Mn6Bi3SeS2 (C2/m) by optB88-vdW → D(E) averaged from about 0.4 eV below to about 0.4 eV above EF 0.610 states/eV per atom, spin polarization around the Fermi energy -36.49 %, maximum spin magnetic moment on a single atom 3.927 μ_B
B2 RuGa (Pm-3m) by PBEsol → D(E) averaged from about 0.4 eV below to about 0.4 eV above EF 0.842 states/eV per atom, arithmetic mean of the Voigt and Reuss shear moduli 103.1 GPa, aggregate Young's modulus Y (VRH) 268.6 GPa, c11 328.7 GPa, c12 176.2 GPa, c44 126.2 GPa
LiRb2N (P-4m2) by rev-vdW-DF2 → D(E) averaged from about 0.4 eV below to about 0.4 eV above EF 0.658 states/eV per atom, ω_max(Γ) of the simulation cell 451.8 cm-1
PdSe5 (P2/m) by r2SCAN → D(E) averaged from about 0.4 eV below to about 0.4 eV above EF 0.351 states/eV per atom, ω_max(Γ) of the simulation cell 232.8 cm-1
LaCeIr2Ga6 (Amm2) by HISS → D(E) averaged from about 0.4 eV below to about 0.4 eV above EF 0.524 states/eV per atom
NiAs-type NbS by PBEsol → D(E) averaged from about 0.4 eV below to about 0.4 eV above EF 0.601 states/eV per atom
Mn2Co3RuSn2 (Fmmm) by PBEsol → D(E) averaged from about 0.4 eV below to about 0.4 eV above EF 0.600 states/eV per atom, spin polarization around the Fermi energy 42.14 %, arithmetic mean of the Voigt and Reuss shear moduli 83.57 GPa, aggregate Young's modulus Y (VRH) 219.3 GPa, ω_max(Γ) of the simulation cell 305.5 cm-1, maximum spin magnetic moment on a single atom 3.253 μ_B
Ti2BC (Amm2) by MS-PBEl → D(E) averaged from about 0.4 eV below to about 0.4 eV above EF 0.365 states/eV per atom
Ag3Cd2BiO6 (C2/m), -2% isotropic strain within the (010) plane by r2SCAN → D(E) averaged from about 0.4 eV below to about 0.4 eV above EF 0.177 states/eV per atom, energy relative to the unstrained structure 8.561 meV atom⁻¹, half-trace of the in-plane stress tensor (compression negative) -4.401 GPa
Pb2GeSiTe8 (C2/m) by SCAN+rVV10 → D(E) averaged from about 0.4 eV below to about 0.4 eV above EF 0.334 states/eV per atom
CdSiAsN (I2_12_12_1) by HISS → D(E) averaged from about 0.4 eV below to about 0.4 eV above EF 0.015 states/eV per atom
Zr2VTa (R-3m) by PBEsol+SOC (remark: not the ground state) → D(E) averaged from about 0.4 eV below to about 0.4 eV above EF 1.617 states/eV per atom, maximum spin magnetic moment on a single atom 1.524 μ_B, highest atom-resolved orbital moment mL in absolute value 0.055 μ_B
Pt4AlGa3Ge4 (P-43m) by vdW-DF2 → D(E) averaged from about 0.4 eV below to about 0.4 eV above EF 0.397 states/eV per atom
ZrTiSi2 (Amm2) by optB86b-vdW → D(E) averaged from about 0.4 eV below to about 0.4 eV above EF 0.425 states/eV per atom
La3Y3Zn3AlSn2 (Imm2) by r2SCAN → D(E) averaged from about 0.4 eV below to about 0.4 eV above EF 0.594 states/eV per atom
Ca5Mg (P4/mmm) by OFR2 → D(E) averaged from about 0.4 eV below to about 0.4 eV above EF 1.036 states/eV per atom
W2GeSi3 (P4/nmm) by r2SCAN+D3(BJ)-ATM+SOC → D(E) averaged from about 0.4 eV below to about 0.4 eV above EF 0.127 states/eV per atom
CuAu-I-type PtMn, +1.6% strain applied along the [001] axis by r2SCAN (remark: doubtful: the run may have ended in a false, metastable or unconverged electronic or spin state) → D(E) averaged from about 0.4 eV below to about 0.4 eV above EF 0.351 states/eV per atom, ω_max(Γ) of the simulation cell 218.8 cm-1, maximum spin magnetic moment on a single atom 4.111 μ_B [experiment: unstrained PtMn (P4/mmm): ordered moment = 4.3 μB (powder, for Mn, 295 K, neutron diffraction)]
Y3GaN (Pm-3m) by r2SCAN+rVV10 → D(E) averaged from about 0.4 eV below to about 0.4 eV above EF 0.369 states/eV per atom
Ca6MgCd3Al2 (I4mm) by PBEsol → D(E) averaged from about 0.4 eV below to about 0.4 eV above EF 0.608 states/eV per atom
MgRuO4 (Pnc2), under biaxial strain of +1.6% in the (001) plane, other dimensions fixed by PBEsol → D(E) averaged from about 0.4 eV below to about 0.4 eV above EF 0.639 states/eV per atom, energy relative to the unstrained structure 5.468 meV atom⁻¹, half-trace of the in-plane stress tensor (compression negative) 5.000 GPa
ZrScAg2Ga2 (C2/m) by optPBE-vdW → D(E) averaged from about 0.4 eV below to about 0.4 eV above EF 0.711 states/eV per atom, alloy formation enthalpy from the P63/mmc parent compounds ScAgGa and ZrAgGa 2.143 meV atom⁻¹
ScTiRe4 (F-43m) by HSE06 → D(E) averaged from about 0.4 eV below to about 0.4 eV above EF 0.674 states/eV per atom
rutile-type WO2 by r2SCAN → D(E) averaged from about 0.4 eV below to about 0.4 eV above EF 0.270 states/eV per atom